Computed values

Ga3Al3N4Sb2 (P3m1), on the lattice of In3Al3N4Sb2 by rev-vdW-DF2 -> density of states within about 0.4 eV of the Fermi level 0.195 states/eV per atom
ZrCo6Ge3Si3 (No. 187), uniaxial [1-100] strain of +1.6%, laterally clamped by AM05 -> density of states within about 0.4 eV of the Fermi level 0.715 states/eV per atom
AsP2 (No. 12) by r2SCAN+rVV10 -> density of states within about 0.4 eV of the Fermi level 0.331 states/eV per atom
Sc2Ge2Te5 (No. 156), P3m1 configuration, 36% heteroatomic pairs by DFT (LDA) -> density of states within about 0.4 eV of the Fermi level 0.242 states/eV per atom
Zr2TiMoS8 (P2/m), +2% uniaxial strain along [100] by DFT (LDA) -> density of states within about 0.4 eV of the Fermi level 0.413 states/eV per atom
face-centered cubic cobalt metal, moments aligned ferromagnetically by WC -> density of states within about 0.4 eV of the Fermi level 1.086 states/eV per atom, spin polarisation near the Fermi level -69.26 %, largest spin moment on one atom 1.667 μB; vs observed: Co (cubic close-packed (fcc), nanocrystalline, Fm-3m): ordered moment = 1.8 μB (film, 21.6 nm, for Co, 300 K, SQUID magnetometry)
ordered HfW0.5Mo1.5N3 (No. 156), -2.25% biaxial strain parallel to (0001) by SCAN -> density of states within about 0.4 eV of the Fermi level 0.319 states/eV per atom
ordered Hf0.25Zr0.5Ti0.25Se2 (No. 25) by rSCAN -> density of states within about 0.4 eV of the Fermi level 0.330 states/eV per atom, spin polarisation near the Fermi level 38.06 %, largest spin moment on one atom 0.769 μB
ordered CoGe0.625Si0.375 (No. 146) by LAK -> density of states within about 0.4 eV of the Fermi level 0.421 states/eV per atom
HfTi6N7 (I4/mmm), -2% biaxial strain in the (001) plane by DFT-PBEsol -> density of states within about 0.4 eV of the Fermi level 0.386 states/eV per atom, energy relative to the unstrained cell 18.44 meV/atom, mean in-plane stress, positive in tension -16.26 GPa
Ta2CS (No. 38), +0.8% biaxial strain parallel to (001) by revPBE (remark: doubtful: the average over energy may be far from the value at the Fermi level itself, and can even change the other way) -> density of states within about 0.4 eV of the Fermi level 0.327 states/eV per atom
magnesium chromium sulfide (MgCr4S8) (No. 160) by DFT (LDA) -> density of states within about 0.4 eV of the Fermi level 0.430 states/eV per atom, spin polarisation near the Fermi level 80.59 %, largest spin moment on one atom 2.580 μB